First-principles data

Calculations on the (001) surface of CaBi2 [Cmcm] (11.3 Å film) with rSCAN (remark: doubtful: it includes the strain energy of another functional's geometry) yield a surface energy σ of 0.52 J/m².

Calculations on W replacing Re (W_{Re}) in ReLiSrBaO6 [F-43m] (1 in 4) with DFT (PBE) yield a length of lattice vector a of 8.089 Å, a mean distance between the dopant and its 6 nearest neighbours of 1.939 Å and a volume change per atom of 0.536 %.

With DFT (PBEsol), we obtain for the (11-20) surface of Ca2SbCl [P3m1] (6.9 Å film) a valence band maximum below the vacuum level of 3.89 eV.

Calculations on Nb2WTa2 [Fmm2] with DFT (PBE) yield a density of electronic states g(E) within roughly 0.4 eV on either side of the Fermi level of 1.097 states/eV per atom.

With LAK, we obtain for P replacing C (P_{C}) (site 3 of 5) in TaSi4C5 [P3m1] (1 in 20) a density of electronic states g(E) within roughly 0.4 eV on either side of the Fermi level of 0.143 states/eV per atom.

With PBEsol+U, we obtain for a neutral Sr-site vacancy (V_{Sr}) in strontium titanium trioxide [P4/mmm] (under +1.5% of biaxial strain in the (001) plane, 30-atom cell) (remark: doubtful) a cell spin magnetic moment of 0.434 μ_B and a maximum local spin moment of 0.044 μ_B.

Calculations on Zn3HgS2Se2 [Amm2] with DFT (LDA) yield a bulk modulus K of 73 GPa.

Calculations on the (0 0 1) surface plane of cubic titanium(IV) carbide (8.6 Å film) with BLYP yield a vacuum work function of 4.17 eV. Experimentally, it has a work function of 3.8 eV ((001) face, experiment quoted from Oshima et al.).

Calculations on a (111) thin film of dimagnesium stannide (about 12 Å thick) with PW91 yield a valence band maximum below the vacuum level of 3.40 eV.

With DFT (r2SCAN), we obtain for SnSi4C3Ge2 [R3m] (remark: doubtful: it includes the strain energy of another functional's geometry) an E_form of 0.39 eV per atom.

Calculations on the (1 0 0) surface plane of ordered Cd0.5Hg0.5Te [Pmn2_1] (4.6 Å film) with HSEsol yield an electron affinity χ of 3.29 eV.

Calculations on orthorhombic BaCl2 [Pnma] with PBE+D3(BJ) yield a calculated Eg^dir of 5.032 eV.

Calculations on SnGeSi2O8 [P1] with DFT (PBE) yield a volumetric mass density of 2.982 g/cm^3, a mean NN distance of 1.711 Å, a length of lattice vector a of 5.200 Å, a unit-cell parameter b of 5.242 Å, a length of lattice vector c of 8.800 Å and an average distance between Sn and its 4 nearest neighbours of 1.958 Å.

Calculations on Nb2AgLiO6 [R3] with PET-OMAD-S (machine-learned potential) yield an enthalpy of mixing ΔH_mix from the R-3 end members AgNbO3 and LiNbO3 of 12.08 meV/atom.

Calculations on the (1 1 0) surface plane of zinc-blende cadmium(II) selenide (12.9 Å film) with HSE06@PBE yield a calculated Eg of 1.92 eV. In the lab, bulk CdSe (zincblende, F-43m) shows a band gap of 1.7 eV (300 K).

With DFT (LDA), we obtain for the (1 0 0) surface plane of NiPtGe2 [Pmn2_1] (7.1 Å film) a mean NN distance of 2.359 Å, a film thickness t from the outermost nuclear positions of 5.573 Å and a closest atom–atom distance of 2.281 Å.

With PET-OMat-S (machine-learned potential), we obtain for InAlB4N3P3 [Cm] an E_form of -0.23 eV per atom.

With PBEsol+D3, we obtain for ordered InTe0.5Se0.5 [P6_3mc] a c44 of 11.20 GPa and an isotropic Poisson ratio (VRH) of 0.293.

Calculations on CdMg3S3Se [R3m] with WC yield a hole conductivity effective mass (directional harmonic mean) of 0.573 mₑ.

With DFT (LDA), we obtain for In replacing Ba (In_{Ba}) in SnZrBa2O6 [P4/mmm] (25% In) a length of lattice vector a of 5.773 Å, a length of lattice vector c of 4.146 Å, a mean distance between the dopant and its 12 nearest neighbours of 2.898 Å and a volume change per atom of -1.833 %.

With DFT (PBEsol), we obtain for Hf replacing Zr (Hf_{Zr}) (site 3 of 3) in Zr5CN4 [R-3m] (20% Hf) a density of electronic states g(E) within roughly 0.4 eV on either side of the Fermi level of 0.293 states/eV per atom.

Calculations on a neutral Ga-site vacancy (V_{Ga}) (site 1 of 2) in AlGa2ScN4 [P3m1] (32-atom cell, from the pure elements) with revPBE (remark: doubtful: it includes the strain energy of another functional's geometry) yield a ΔEf of 6.70 eV.

Calculations on the (0 1 0) surface plane of ordered In0.4Ga0.6As [Cm] (4.1 Å film) with MACE-MPA-0+D3(BJ) (machine-learned potential) yield a surface energy σ of 0.66 J/m².

Calculations on Nb replacing Mo (Nb_{Mo}) (site 1 of 4) in Mo7Ti [Cmmm] (7.14% Nb) with DFT (PBEsol) yield a density of electronic states g(E) within roughly 0.4 eV on either side of the Fermi level of 0.585 states/eV per atom.

With DFT (r2SCAN), we obtain for SnHf2SiO8 [Pmmm] an atomic volume of 11.3 Å^3/atom.

Calculations on the (110) surface of Li3Cd [Fm-3m] (11.6 Å film) with DFT (PBE) yield a density of electronic states g(E) within roughly 0.2 eV on either side of the Fermi level of 0.491 states/eV per atom.

With DFT (PBEsol), we obtain for O replacing N (O_{N}) (next to 1 In and 3 Y) in InAl2Y3N6 [P31m] (5.56% O) a length of lattice vector a of 6.184 Å, a length of lattice vector c of 5.362 Å, a mean distance between the dopant and its 4 nearest neighbours of 2.193 Å and a volume change per atom of 0.096 %.

With PET-OMat-S (machine-learned potential), we obtain for SiGe7 [P-43m] a polycrystalline shear wave velocity of 3.076 km s⁻¹ and a Debye characteristic temperature from elastic data of 353.1 K.

With DFT (r2SCAN), we obtain for the (1 0 0) surface plane of FeB-type hafnium monosilicide (6.8 Å film) a density of electronic states g(E) within roughly 0.2 eV on either side of the Fermi level of 0.399 states/eV per atom.

With DFT (PBE), we obtain for Sb replacing Se (Sb_{Se}) in ordered MgS0.5Se0.5 [P3m1] (1 in 9) a calculated largest gap near EF of 1.500 eV and a calculated gap between the highest occupied and lowest unoccupied levels of 0.000 eV.

With PBE+D3, we obtain for the (1 1 0) surface plane of B2 ZnCu (12.3 Å film) a vacuum work function of 4.65 eV.

With rVV10, we obtain for a sheet of PbSnO2 [Pmm2] (1 layer) an E_form of -1.23 eV per atom.